* zinc-blende beryllium monoxide: PET-OMat-S (machine-learned potential) κl,avg (300 K) 347.8 W/(m·K), κl,avg (300 K, no isotope scattering) 356.4 W/(m·K) [experiment: BeO (P63mc): thermal conductivity 2.5 W/(cm K) (approximate)]
* ZnSnP₂ (zinc tin diphosphide) [P4̄m2], +0.8% biaxial strain in the (001) plane: DFT (r2SCAN) κl,avg (300 K) 43.68 W/(m·K), phonon thermal conductivity perpendicular to the c-axis at 300 K 45.07 W/(m·K), κph ∥ c at 300 K 40.89 W/(m·K), κl,avg (300 K, no isotope scattering) 51.53 W/(m·K) [experiment: unstrained ZnSnP2 (I-42d): thermal conductivity 4.2 W/(m K) (polycrystal, 300 K, flash thermal diffusivity)]
* 2H-GaCuO2 [P63/mmc]: PET-MAD-S 1.6 (machine-learned potential) κl,avg (300 K) 23.75 W/(m·K), phonon thermal conductivity perpendicular to the c-axis at 300 K 20.00 W/(m·K), κph ∥ c at 300 K 31.24 W/(m·K), κl,avg (300 K, no isotope scattering) 24.16 W/(m·K)
* NaS₂Sc [R3̄m]: DFT (r2SCAN) κl,avg (300 K) 6.978 W/(m·K), phonon thermal conductivity perpendicular to the c-axis at 300 K 8.773 W/(m·K), κph ∥ c at 300 K 3.388 W/(m·K), κl,avg (300 K, no isotope scattering) 7.019 W/(m·K)
* CuAu-ordered Ga₀.₅Al₀.₅As, at 8 GPa: PET-MAD-S 1.6 (machine-learned potential) κl,avg (300 K) 45.41 W/(m·K), phonon thermal conductivity perpendicular to the c-axis at 300 K 45.68 W/(m·K), κph ∥ c at 300 K 44.88 W/(m·K), κl,avg (300 K, no isotope scattering) 46.09 W/(m·K) [experiment: Ga0.5Al0.5As (alloy, F-43m) at ambient pressure: thermal conductivity 11 W/(m K) (alloy)]
* cinnabar-type mercury(II) selenide: DFT (r2SCAN) (remark: doubtful) κl,avg (300 K) 0.496 W/(m·K), phonon thermal conductivity perpendicular to the c-axis at 300 K 0.417 W/(m·K), κph ∥ c at 300 K 0.653 W/(m·K), κl,avg (300 K, no isotope scattering) 0.498 W/(m·K) [experiment: HgSe (F-43m): thermal conductivity 1 W/(m K) (300 K)]
* HfN₂Zn [P3m1]: PET-OMat-S (machine-learned potential) κl,avg (300 K) 7.695 W/(m·K), phonon thermal conductivity perpendicular to the c-axis at 300 K 8.342 W/(m·K), κph ∥ c at 300 K 6.402 W/(m·K), κl,avg (300 K, no isotope scattering) 7.807 W/(m·K)
* GeMg₄O₈Sn [F4̄3m]: PET-OMAD-S (machine-learned potential) κl,avg (300 K) 17.02 W/(m·K), κl,avg (300 K, no isotope scattering) 17.56 W/(m·K)
* KLiTe [P4/nmm]: PET-OMAD-S (machine-learned potential) κl,avg (300 K) 1.875 W/(m·K), phonon thermal conductivity perpendicular to the c-axis at 300 K 2.243 W/(m·K), κph ∥ c at 300 K 1.141 W/(m·K), κl,avg (300 K, no isotope scattering) 1.935 W/(m·K)
* LiAlF₄ (lithium aluminum tetrafluoride) [Cmmm]: PET-MAD-S 1.6 (machine-learned potential) κl,avg (300 K) 9.891 W/(m·K), κl,avg (300 K, no isotope scattering) 9.923 W/(m·K)
* LiMgAs [F-43m]: PET-MAD-S 1.6 (machine-learned potential) κl,avg (300 K) 11.82 W/(m·K), κl,avg (300 K, no isotope scattering) 12.06 W/(m·K)
* ordered Cd₀.₅Zn₀.₅S [P3m1]: DFT (r2SCAN) κl,avg (300 K) 10.12 W/(m·K), phonon thermal conductivity perpendicular to the c-axis at 300 K 10.21 W/(m·K), κph ∥ c at 300 K 9.937 W/(m·K), κl,avg (300 K, no isotope scattering) 10.65 W/(m·K)
* zinc-blende GaN [F-43m]: DFT (r2SCAN) κl,avg (300 K) 212.9 W/(m·K), κl,avg (300 K, no isotope scattering) 304.7 W/(m·K) [experiment: GaN (wurtzite, P63mc): thermal conductivity 2.2 W/(cm K) (300 K)]
* zinc-blende CdSe [F-43m]: DFT (r2SCAN) κl,avg (300 K) 8.899 W/(m·K), κl,avg (300 K, no isotope scattering) 9.190 W/(m·K) [experiment: CdSe (wurtzite, P63mc): thermal conductivity 6.2 W/(m K) (single crystal)]
* ordered AlP₀.₂Sb₀.₈ [R3m], at 1.5 GPa: PET-OMAD-S+D3(BJ) (machine-learned potential) κl,avg (300 K) 17.40 W/(m·K), phonon thermal conductivity perpendicular to the c-axis at 300 K 19.48 W/(m·K), κl,avg (300 K, no isotope scattering) 17.61 W/(m·K)
* orthorhombic Ga2Se3 [Imm2]: PET-MAD-S 1.6 (machine-learned potential) κl,avg (300 K) 7.717 W/(m·K), κl,avg (300 K, no isotope scattering) 7.980 W/(m·K) [experiment: Ga2Se3 (phase not stated): thermal conductivity 0.5 W/(m K) (298 K)]
* 3R-WS2 [R3m], +1% uniaxial strain along [11-20]: PET-OMat-S+D3(BJ) (machine-learned potential) κl,avg (300 K) 120.8 W/(m·K), phonon thermal conductivity perpendicular to the c-axis at 300 K 179.9 W/(m·K), κph ∥ c at 300 K 2.523 W/(m·K), κl,avg (300 K, no isotope scattering) 161.8 W/(m·K) [experiment: unstrained WS2 (P63/mmc): thermal conductivity 53 W/(m K) (bilayer), thermal conductivity 124 W/(m K) (in the basal plane, 295 K), thermal conductivity 1.7 W/(m K) (along c, 295 K)]
* HfO2 [Pca21]: PET-OMat-S (machine-learned potential) κl,avg (300 K) 8.178 W/(m·K), κl,avg (300 K, no isotope scattering) 8.200 W/(m·K) [experiment: HfO2 (phase not stated): thermal conductivity 1.73 W/(m K) (ceramic, density 9.0 g/cm3)]
* Mg2Zn3S5 [Imm2]: PET-OMAD-S (machine-learned potential) κl,avg (300 K) 12.96 W/(m·K), κl,avg (300 K, no isotope scattering) 13.43 W/(m·K)
* zinc-blende magnesium selenide [F4̄3m], +2.4% biaxial strain in the (001) plane: PET-OMAD-S (machine-learned potential) κl,avg (300 K) 15.29 W/(m·K), phonon thermal conductivity perpendicular to the c-axis at 300 K 15.60 W/(m·K), κph ∥ c at 300 K 14.67 W/(m·K), κl,avg (300 K, no isotope scattering) 16.21 W/(m·K)
* 3R delafossite CuO₂Y: DFT (r2SCAN) κl,avg (300 K) 21.46 W/(m·K), phonon thermal conductivity perpendicular to the c-axis at 300 K 19.89 W/(m·K), κph ∥ c at 300 K 24.60 W/(m·K), κl,avg (300 K, no isotope scattering) 21.84 W/(m·K)
* Ga2Te3 [Imm2]: PET-MAD-S 1.6 (machine-learned potential) κl,avg (300 K) 4.934 W/(m·K), κl,avg (300 K, no isotope scattering) 5.074 W/(m·K) [experiment: Ga2Te3 (zinc-blende, F-43m): thermal conductivity 0.5 W/(m K) (polycrystal, approximate, nearly temperature independent, fully dense, with vacancy planes)]
* ordered Ge₀.₅Si₀.₅O₂ [Cmmm], +2% biaxial strain in the (001) plane: PET-MAD-S 1.6 (machine-learned potential) κl,avg (300 K) 37.57 W/(m·K), κl,avg (300 K, no isotope scattering) 38.80 W/(m·K)
* AlN (aluminium nitride) [F4̄3m]: PET-OMat-S (machine-learned potential) κl,avg (300 K) 268.8 W/(m·K), κl,avg (300 K, no isotope scattering) 269.2 W/(m·K) [experiment: AlN (P63mc): thermal conductivity 285 W/(m K) (300 K)]
* FTeY [P6̄m2]: DFT-PBEsol (remark: doubtful: two programs disagree under PBEsol) κl,avg (300 K) 5.179 W/(m·K), phonon thermal conductivity perpendicular to the c-axis at 300 K 4.639 W/(m·K), κl,avg (300 K, no isotope scattering) 5.280 W/(m·K)
* Al₃PSb₂ [I4̄m2], -0.5% biaxial strain in the (110) plane: PET-OMAD-S+D3(BJ) (machine-learned potential) κl,avg (300 K) 20.55 W/(m·K), phonon thermal conductivity perpendicular to the c-axis at 300 K 23.16 W/(m·K), κl,avg (300 K, no isotope scattering) 20.78 W/(m·K)
* AuCuF₆ [R3̄]: DFT (r2SCAN) (remark: doubtful) κl,avg (300 K) 3.388 W/(m·K), phonon thermal conductivity perpendicular to the c-axis at 300 K 3.002 W/(m·K), κph ∥ c at 300 K 4.162 W/(m·K), κl,avg (300 K, no isotope scattering) 3.389 W/(m·K)
* ordered Mg₀.₇₅Zn₀.₂₅O [P6̄m2], at 3 GPa: PET-MAD-S 1.6 (machine-learned potential) κl,avg (300 K) 35.92 W/(m·K), phonon thermal conductivity perpendicular to the c-axis at 300 K 30.47 W/(m·K), κph ∥ c at 300 K 46.83 W/(m·K), κl,avg (300 K, no isotope scattering) 37.84 W/(m·K)
* ordered Mg₀.₅Zn₀.₅O [Cmmm], at 3 GPa: DFT (r2SCAN) κl,avg (300 K) 26.64 W/(m·K), κl,avg (300 K, no isotope scattering) 28.39 W/(m·K)
* Ag₃NaS₄Ti [P4̄3m]: DFT (r2SCAN) κl,avg (300 K) 1.507 W/(m·K), κl,avg (300 K, no isotope scattering) 1.512 W/(m·K)
* CdCN₂ (cadmium carbodiimide) [R3̄m]: PET-OMAD-S (machine-learned potential) κl,avg (300 K) 5.017 W/(m·K), phonon thermal conductivity perpendicular to the c-axis at 300 K 4.735 W/(m·K), κph ∥ c at 300 K 5.582 W/(m·K), κl,avg (300 K, no isotope scattering) 5.053 W/(m·K)
* zinc-blende aluminum monophosphide: DFT (r2SCAN) κl,avg (300 K) 107.1 W/(m·K), κl,avg (300 K, no isotope scattering) 107.1 W/(m·K) [experiment: thermal conductivity 0.9 W/(cm K) (zincblende)]